compound & space group & system & theory & remark & result & observed \\
\hline
AgRb3O2 & Ibam, no. 72 & - & DFT (r2SCAN) & - & lowest zone-centre optic mode frequency (negative when imaginary) 21.56 cm-1; average electronic part of the relative permittivity 3.461; directionally averaged long-wavelength refractive index 1.860 & - \\
TiMo3Si2C6 & P3m1 & +0.75% uniaxial strain along [0001] & DFT (r2SCAN) & - & lowest zone-centre optic mode frequency (negative when imaginary) 49.60 cm-1 & - \\
chalcopyrite zinc germanium arsenide & - & under biaxial strain of +3.6% in the (001) plane, other dimensions fixed & DFT (PBEsol) & - & lowest zone-centre optic mode frequency (negative when imaginary) 71.30 cm-1 & - \\
TiFeCoSi & F-43m & on the lattice of CrFeCoSi & MACE-MPA-0 (machine-learned potential) & - & lowest zone-centre optic mode frequency (negative when imaginary) 283.4 cm-1 & - \\
Ta2MoIr & P4/mmm & - & hybrid DFT (HSE06) & doubtful: differences from other cells or methods may come from unequal k-meshes, smearings or other settings & lowest zone-centre optic mode frequency (negative when imaginary) 109.3 cm-1 & - \\
MgPb3Se2Te2 & R3m, no. 160 & (10-10) plane strained biaxially by +2% & GFN1-xTB (tight binding) & - & lowest zone-centre optic mode frequency (negative when imaginary) 41.80 cm-1 & - \\
Ba3Ca & Cmmm & - & PET-OMat-S (machine-learned potential) & - & lowest zone-centre optic mode frequency (negative when imaginary) 24.80 cm-1 & - \\
Cu4AuHf & F-43m, no. 216 & - & hybrid DFT (HSE06) & - & lowest zone-centre optic mode frequency (negative when imaginary) 96.98 cm-1 & - \\
Rh2BaP2 & I4/mmm, no. 139 & - & hybrid DFT (HSE06) & - & lowest zone-centre optic mode frequency (negative when imaginary) 82.54 cm-1 & - \\
ordered InP0.75Sb0.25 & I-42m, no. 121 & - & DFT (r2SCAN) & - & lowest zone-centre optic mode frequency (negative when imaginary) 58.26 cm-1; average lattice thermal conductivity at 300 K 19.28 W/(m K); phonon thermal conductivity κph in the plane normal to c at 300 K 19.77 W/(m K); lattice thermal conductivity in the c direction at 300 K 18.30 W/(m K); Tr(κL)/3 at 300 K with zero isotopic mass variance 19.41 W/(m K) & - \\
ordered In0.2Ga0.8P0.2As0.8 & R3m, no. 160 & under biaxial strain of +1.5% in the (0001) plane, other dimensions fixed & DFT (r2SCAN) & - & lowest zone-centre optic mode frequency (negative when imaginary) 40.55 cm-1 & - \\
ordered Ga0.6Al0.4As0.8Sb0.2 & R3m, no. 160 & - & DFT (PBEsol) & - & lowest zone-centre optic mode frequency (negative when imaginary) 40.70 cm-1; average lattice thermal conductivity at 300 K 20.98 W/(m K); phonon thermal conductivity κph in the plane normal to c at 300 K 23.63 W/(m K); lattice thermal conductivity in the c direction at 300 K 15.67 W/(m K); Tr(κL)/3 at 300 K with zero isotopic mass variance 21.28 W/(m K) & - \\
ZnCuLaMg & F-43m, no. 216 & - & SevenNet-l3i5 (machine-learned potential) & - & lowest zone-centre optic mode frequency (negative when imaginary) 88.71 cm-1 & - \\
tetragonal copper nitroprusside (CuFeC5N6O) & - & under biaxial strain of +2.4% in the (001) plane, other dimensions fixed & DFT (PBEsol) & - & lowest zone-centre optic mode frequency (negative when imaginary) 29.20 cm-1 & - \\
Hg3Pt2Sr & P6/mmm, no. 191 & - & DFT (r2SCAN) & - & lowest zone-centre optic mode frequency (negative when imaginary) 10.22 cm-1 & - \\
PtSiS & Pca21 & at 15 GPa & DFT (r2SCAN) & - & lowest zone-centre optic mode frequency (negative when imaginary) 127.1 cm-1; average electronic part of the relative permittivity 12.82; directionally averaged long-wavelength refractive index 3.580 & - \\
LaSF & R-3m & - & DFT (PBEsol) & - & lowest zone-centre optic mode frequency (negative when imaginary) 34.81 cm-1; average lattice thermal conductivity at 300 K 4.330 W/(m K); phonon thermal conductivity κph in the plane normal to c at 300 K 4.756 W/(m K); lattice thermal conductivity in the c direction at 300 K 3.478 W/(m K); Tr(κL)/3 at 300 K with zero isotopic mass variance 4.334 W/(m K) & - \\
Zn2SrF6 & C2/m, no. 12 & (001) plane strained biaxially by +2.4% & DFT (r2SCAN) & - & lowest zone-centre optic mode frequency (negative when imaginary) 78.91 cm-1; average electronic part of the relative permittivity 2.136; directionally averaged long-wavelength refractive index 1.462 & - \\
ordered Sn0.1Ge0.3Si0.6 & R3m, no. 160 & - & GFN1-xTB (tight binding) & - & lowest zone-centre optic mode frequency (negative when imaginary) 32.56 cm-1 & - \\
ordered In0.5Ga0.25Al0.25Sb0.75As0.25 & P1, no. 1 & (001) plane strained biaxially by -2% & DFT (PBEsol) & - & lowest zone-centre optic mode frequency (negative when imaginary) 43.04 cm-1 & - \\
Li2O & Fm-3m & - & r²SCAN+D3(BJ)-ATM & - & lowest zone-centre optic mode frequency (negative when imaginary) 474.9 cm-1; average electronic part of the relative permittivity 2.733; directionally averaged long-wavelength refractive index 1.653; refractive index difference ne − no 0.000 & electronic permittivity 2.68 (infrared reflectivity), refractive index 1.644 (cubic, at 589 nm, 298 K) \\
TaPd & P4/mmm & - & DFT-LDA & - & lowest zone-centre optic mode frequency (negative when imaginary) 131.8 cm-1 & - \\
SrWO4 & I41/a & on the lattice of BaWO4 & DFT (PBEsol) & - & lowest zone-centre optic mode frequency (negative when imaginary) 64.27 cm-1; average electronic part of the relative permittivity 3.301; directionally averaged long-wavelength refractive index 1.817; refractive index difference ne − no 0.005 & unstrained SrWO4 (I41/a): refractive index 1.8719 (at 589 nm, along c) \\
AgCu2Ru & F-43m, no. 216 & - & DFT-LDA & - & lowest zone-centre optic mode frequency (negative when imaginary) 164.7 cm-1 & - \\